[DFT-r2SCAN] Co3Ni [Pmm2]: color coordinate L* = 87, CIE 1976 a* coordinate = -3, CIELAB b* (+ yellow, − blue) = 1, C* value in CIELAB color space = 3
[DFT-r2SCAN] Ta3Nb5 [P4/mmm]: ⟨V_Bader⟩(Ta) = 19.0 Å3, ⟨V_Bader⟩(Nb) = 17.5 Å3
[DFT-r2SCAN] Al8 La3 Y1 [R3m]: NN Al–Al separation = 2.81 Å, shortest La–Al bond length = 3.31 Å, shortest Y–Al bond length = 3.31 Å
[DFT-r2SCAN] Ba1 La2 O5 Pd1 [P4/mbm]: average Ba Bader charge = 1.56 e, average La Bader charge = 2.08 e, average Pd Bader charge = 0.73 e, average O Bader charge = -1.29 e
[r2SCAN with spin–orbit coupling] S1 Se1 Tl1 [C2]: energy separation of the spin-split valence bands = 0.00 meV, coefficient α of the SOC-induced valence-band spin splitting = 0.12 eV Å, energy separation of the spin-split conduction bands = 110 meV
[DFT-r2SCAN] Co4 In1 Mn1 [F-43m]: heat of formation = 0.00 eV atom⁻¹
[r2SCAN+rVV10] MgTcCl6 [C2/m]: me* along [101] = 0.80 m₀, me* along [10−1] = 2.5 m₀, electron effective mass along the b axis = 24 m₀
[r2SCAN+U+rVV10] Ca1 Cr2 F12 [P-1]: elastic constant C24 = 0.3 GPa, elastic constant C25 = 2.8 GPa, elastic constant C26 = 3.1 GPa, elastic constant C34 = 2.4 GPa, elastic constant C35 = -3.0 GPa, elastic constant C36 = 5.0 GPa
[DFT-r2SCAN] NbVAs2 [Pnma]: number of 4p electrons per arsenic atom in filled states = 3.6, band center ε_4p − EF of occupied As states = -3.80 eV
[DFT-r2SCAN] Mg2Pt3Ga2 [R-3m]: unscreened Drude ħω_p = 5.49 eV, minimum unscreened plasma energy over polarizations = 1.84 eV, first (lowest) plasmon energy = 16.69 eV, LSPR quality factor −ε′/ε″ (λ = 633 nm) = 0.19, solar absorptance αs (opaque) = 39 %, visible transmittance T_vis at a film thickness of 10 nm = 26 %
[DFT-r2SCAN] Ag1 Ti5 Zn4 [P4/mmm]: N(EF) = 0.52 per eV per atom
[r2SCAN+rVV10] K4 La3 Pu1 Te8 [R-3m]: local magnetic moment on Pu = 4.98 μB
[DFT-r2SCAN] Na3CeEr2S6 [C2/m] (remark: 4f levels left out): E_above_hull = 7 meV per atom, crystal density = 4.42 g/cm³, total magnetic moment without the Er 4f contribution = 0.00 μB per formula unit
[r2SCAN+rVV10] As3 Cr1 Sr3 [Cmce]: E_above_hull = 28 meV per atom, E_coh = 3.78 eV atom⁻¹, crystal density = 4.50 g/cm³
[DFT-r2SCAN] Ba2 Cu2 Eu2 O11 Ti2 [P4/mmm]: atomic volume = 12.5 Å3/atom [measured: volume = 12.52 Å³/atom (diffraction)]
[r2SCAN+rVV10] C6H8Br2O2S [P-1]: energy separation between the two highest valence bands = 0.01 eV